- FeCo4ZnGa2 [P4/mmm, tetragonal]: DFT (r2SCAN) (remark: doubtful) elastic-constant Debye temperature TD 444.2 K
- PbTiS3 [Pm-3m, cubic]: DFT (r2SCAN) ΔEf -1.0 eV atom⁻¹
- CuTlSe2 [I-42d, tetragonal]: DFT (PBEsol) V/N 25 Å^3/atom; vs experiment: volume = 24.81 Å³/atom (diffraction)
- MnPtS4 [C2/m, monoclinic]: r²SCAN+rVV10 max. atomic spin moment ms 3.204 μ_B, 50th-percentile optical transition energy 2.353 eV
- V4InGaC2 [P-6m2, hexagonal], (3+3) SL: DFT (r2SCAN) calculated density 6.828 g/cm3, mean nearest-neighbor separation 2.216 Å, cell length a 2.968 Å, unit-cell parameter c 39.43 Å, average distance d_avg from Ga to the 12 nearest atoms 2.829 Å, average distance d_avg from In to the 12 nearest atoms 2.937 Å
- SiP, ultrathin sheet, 180°-twisted bilayer with P in the hollow position: rVV10 adhesion energy between the two layers 0.359 J/m^2
- GdCu2 [Imma, orthorhombic]: DFT (PBEsol) V/N 17 Å^3/atom
- ScInN2 [P-421m], 2 + 2 superlattice: hybrid DFT (HSE06) calculated density 5.007 g/cm3, mean nearest-neighbor separation 2.093 Å, cell length a 5.934 Å, unit-cell parameter c 7.073 Å, average distance d_avg from In to the 4 nearest atoms 2.164 Å, average distance d_avg from Sc to the 4 nearest atoms 2.101 Å